Simulation summary

crystal; space group; case; measured; theory; remark; result
tetragonal CoFe₃; P4/mmm, no. 123; -0.75% biaxial strain in the (001) plane; -; PBEsol; -; "unit-cell parameter a 2.775 Å; unit-cell edge length c 5.673 Å; mass per unit volume 8.605 g/cm³; average distance from each atom to its closest neighbor 2.419 Å; shortest bond length from Co to its first coordination sphere 2.417 Å; maximum first-shell bond length around cobalt 2.417 Å"
monoclinic TiNiGe₂Si₂; C2, no. 5; -; -; PBE; -; V/N 15.0 Å³/atom
TaNbP2; Imm2; -; -; PBE; without LO-TO splitting; ω_max(Γ) 392 cm⁻¹
diamond cubic Si; Fd-3m; -; volume = 20.02 Å³/atom (diffraction); r2SCAN; -; V/N 20.1 Å³/atom
monoclinic TaNbN₂; C2/m, no. 12; +1.5% biaxial strain in the (001) plane; -; PBEsol; -; "average DOS within approximately ±0.2 eV of the Fermi level 0.191 states/eV per atom; strain energy 9.601 meV/atom; ⟨σ∥⟩ (tension positive) 9.996 GPa"
trigonal Ta₅VC₄; P-3m1, no. 164; -; -; PET-OMat-S (machine-learned potential); -; formation energy from the elements -0.37 eV atom⁻¹
Li6NBr3; I4/m; -; -; PBE; -; conduction-band effective mass 0.35 m_e
cubic NaTaO3; Pm-3m; +4.5% shear strain between [110] and [001]; -; PBE; -; "strain energy 6.320 meV/atom; tangential stress 3.566 GPa"
trigonal Sr₃In₃Si₂TaO₁₄; P321, no. 150; -; -; PBE; -; conduction-band effective mass 0.47 m_e
tetragonal LaScO₃; I4/mcm, no. 140; -; -; SevenNet-0+D3(BJ) (machine-learned potential); -; formation energy from the elements -3.62 eV atom⁻¹
tetragonal KMgBi; P4/nmm, no. 129; -; band gap = 0.02 eV (single crystal, 5.2 K, scanning tunnelling spectroscopy); GW (G₀W₀@PBE); -; calculated smallest direct gap 0.942 eV
white tin (Sn); -; -; -; PBE; -; "average DOS within approximately ±0.2 eV of the Fermi level 0.505 states/eV per atom; Fermi velocity averaged over the Fermi surface 12.30 10⁵ m/s; orientationally averaged unscreened plasma frequency 8.893 eV; unscreened plasma energy in the basal plane 9.223 eV; bare c-axis plasma frequency ωp,c 8.195 eV; bulk resistivity × MFP, directional mean 8.415 10⁻¹⁶ Ω m²"
hexagonal WN₂; P6₃/mmc, no. 194; -1.2% uniaxial strain along [0001]; unstrained WN2 (R-3m): volume = 13.18 Å³/atom (diffraction); PET-OMat-S (machine-learned potential); -; V/N 9.7 Å³/atom
trigonal CdZnO₂; P3m1, no. 156; -1.5% biaxial strain in the (0001) plane, other dimensions held; -; PET-MAD-S 1.6 (machine-learned potential); -; "strain energy 4.919 meV/atom; ⟨σ∥⟩ (tension positive) -3.899 GPa"
cubic AgCd; Fd-3m, no. 227; -; -; LDA; -; lowest optical-branch frequency at the BZ center (negative for an imaginary mode) 110.6 cm⁻¹
rhombohedral CdSnF₆; R-3, no. 148; +3% biaxial strain in the (0001) plane; -; PBE0; -; calculated smallest direct gap 6.675 eV
YInO3; R32; -; -; r²SCAN+rVV10; doubtful: it includes the strain energy of another functional's geometry; formation energy from the elements -2.90 eV atom⁻¹
tetragonal perovskite BaTiO₃; -; -1.2% biaxial strain in the (001) plane; unstrained BaTiO3 (tetragonal, P4mm): smallest direct gap = 3.13 eV (single crystal, 298 K, from k^2 extrapolation, optical absorption edge); RPBE; -; calculated smallest direct gap 2.501 eV
monoclinic Mo₄SSe₅Te₂; Pm, no. 6; -2.25% uniaxial strain along [010]; -; PBE+D3(BJ); -; "unit-cell parameter a 5.759 Å; b 3.236 Å; unit-cell edge length c 12.92 Å; mass per unit volume 7.351 g/cm³; average distance from each atom to its closest neighbor 2.519 Å; shortest bond length from Se to its first coordination sphere 2.517 Å"
AsSbSTe₂; -; two-dimensional crystal, -1.5% biaxial strain in its plane; -; LAK; -; conduction-band effective mass 0.11 m_e
orthorhombic SrSc₂HfO₆; Imm2, no. 44; -; -; PBEsol; -; "mass per unit volume 6.006 g/cm³; average distance from each atom to its closest neighbor 2.062 Å; unit-cell parameter a 5.753 Å; b 7.933 Å; unit-cell edge length c 5.477 Å; ⟨d⟩ from the Sc site to its 6 NNs 2.106 Å"
orthorhombic ErScC₄; Pmmm, no. 47; -; -; r2SCAN; -; "average DOS within approximately ±0.2 eV of the Fermi level 0.428 states/eV per atom; spin polarisation of the electronic states near the Fermi level -43.54 %; highest spin moment of any atom 2.708 μ_B"
monoclinic Li₄Nb₃Mn₃Te₂O₁₆; Cm, no. 8; +1.2% uniaxial strain along [010]; -; PET-OMat-S (machine-learned potential); not the ground state; V/N 12.8 Å³/atom
PtPdS₄; -; two-dimensional crystal, +3% biaxial strain in its plane; -; PBEsol; -; ionization potential 6.20 eV